DFT results

| Formula | Space group | System | Functional | Remark | Result | measured |
|---|---|---|---|---|---|---|
| Heusler TiNi2In | - | +0.75% biaxial strain in the (001) plane | optB86b-vdW | - | density of states within about 0.2 eV of the Fermi energy 0.889 states/eV per atom; average electron speed at the Fermi level 2.793 10⁵ m/s | - |
| Hf2VC3 | C2/m | +2% uniaxial strain along [010] | PET-OMAD-S (machine-learned potential) | - | E_strain 5.470 meV per atom; applied uniaxial stress (σ > 0 for tension) 8.005 GPa | - |
| Tl-2201 (Tl2Ba2CuO6) | I4/mmm | +0.75% biaxial strain in the (100) plane | GGA-PBE | - | largest local spin magnetic moment μ_spin 0.007 μB; E_strain 0.431 meV per atom | - |
| tetragonal SrAl2ZrO6 (strontium aluminum zirconium oxide) | I-42m | - | PBE+U | - | theoretical band gap 2.82 eV | - |
| hexagonal VPbS2 (vanadium lead sulfide) | P63/mmc | -3% biaxial strain in the (11-20) plane | rev-vdW-DF2 | - | cell volume per atom 19.7 Å^3/atom | - |
| B1-MoN | Fm-3m | - | BLYP | - | density of states within about 0.2 eV of the Fermi energy 0.980 states/eV per atom; average electron speed at the Fermi level 5.219 10⁵ m/s; relative energy vs. the P63mc polymorph 392.8 meV per atom | - |
| rhombohedral Co-Pt-Ni compound Co2PtNi2 | R3m | -1.2% biaxial strain in the (0001) plane | GGA-PBEsol | - | lattice parameter along the a axis 2.532 Å; c-axis length 30.88 Å; density 12.50 g/cc; avg. NN distance r_NN 2.452 Å; d_min(Pt–first shell) 2.532 Å; longest Pt–neighbour distance in the first coordination sphere 2.662 Å | - |
| VW2MoS8 | P3m1 | on the lattice of TaW2MoS8 | PBE+D3(BJ) | - | avg. NN distance r_NN 2.400 Å; average distance from the V site to its 6 nearest neighbors 2.361 Å | - |
| trigonal Al6PN5 | P31m | - | PET-OMAD-S (machine-learned potential) | - | min. optical phonon freq. at Γ (imag. as negative) 198.7 cm-1 | - |
| Dy3Co6Sn5 | Immm | - | GGA-PBE | - | lattice parameter along the a axis 4.301 Å; cell length b 9.688 Å; c-axis length 12.36 Å | a = 4.303 Å (polycrystal, X-ray diffraction, on the paper's own axes) |
| CdCoO2 | Pmmm | at 4.5 GPa | GGA-PBE | - | theoretical band gap 0.00 eV | - |
| CaH4ZnO4 | - | two-dimensional crystal, -0.5% biaxial strain in its plane | GGA-PBE | doubtful | m_h* (harmonic average over directions) 1.296 m_e | - |